Calculated properties

At the MACE-MPA-0 (machine-learned potential) level, CoPtGeSi (space group Pm) shows a heat of formation of -0.5 eV/atom. At the HSE06 level, rhombohedral antimony telluride (Sb2Te3) (space group R-3m, No. 166) (at 4 GPa) shows a calculated VBM–CBM gap of 0.0 eV. Measurements on Sb2Te3 (tetradymite, R-3m) at ambient pressure find a band gap of 0.3 eV (298 K). At the PBEsol level, trigonal C2SiTa (space group P3m1, No. 156) (P3m1 order with 12% unlike pairs) shows a heat of formation of 0.0 eV/atom. According to PBEsol, MnFeCo3Ni3 (space group R-3m) (-0.75% biaxial strain in the (0001) plane) has a strain perpendicular to the (0001) plane of 0.338 %. According to r2SCAN, tetragonal GeInPt6 (space group P4/mmm, No. 123) (at 1.5 GPa) has an electronic DOS in a window of about ±0.2 eV centered on the Fermi energy of 0.477 states/eV per atom. At the PBEsol level, orthorhombic AuCsO (space group Cmcm, No. 63) shows an average volume per atom of 30 Å3/atom. When AuCsO (I4/mmm) is measured, the volume is 26.54 Å³/atom (diffraction). According to r2SCAN, InGaO3 (space group I4/mcm) has a m_h* (harmonic average over directions) of 0.967 m₀. According to LDA, hexagonal Cl2IK3 (space group P-6m2, No. 187) (remark: doubtful: it includes the strain energy of another functional's geometry) has a heat of formation of -2.0 eV/atom. According to PBEsol, monoclinic CdHgTe5Zn3 (space group Cm, No. 8) (+3% uniaxial strain along [001]) has a lattice parameter along the a axis of 22.72 Å, a b of 4.353 Å, a c of 6.446 Å, a theoretical density of 6.231 g/cm3, an average nearest-neighbor distance ⟨d_NN⟩ of 2.673 Å and a shortest Hg nearest-neighbour distance of 2.814 Å. According to PBEsol, tetragonal In3Ir (space group P42/mnm, No. 136) has a heat of formation of -0.1 eV/atom. At the SevenNet-l3i5 (machine-learned potential) level, rhombohedral Ag2Cu3 (space group R-3m, No. 166) shows a single-crystal elastic constant C44 of 26.25 GPa, a Voigt-Reuss-Hill Poisson ratio ν_VRH of 0.377, a polycrystalline longitudinal elastic wave velocity v_l of 4.081 km s⁻¹, a v_t (polycrystal) of 1.812 km s⁻¹ and a θ_D from elastic constants of 250.0 K. According to r2SCAN, GaAl2AsSb2 (space group Imm2) (at 4.5 GPa) (remark: without LO-TO splitting) has a top zone-centre optical mode of 383 1/cm.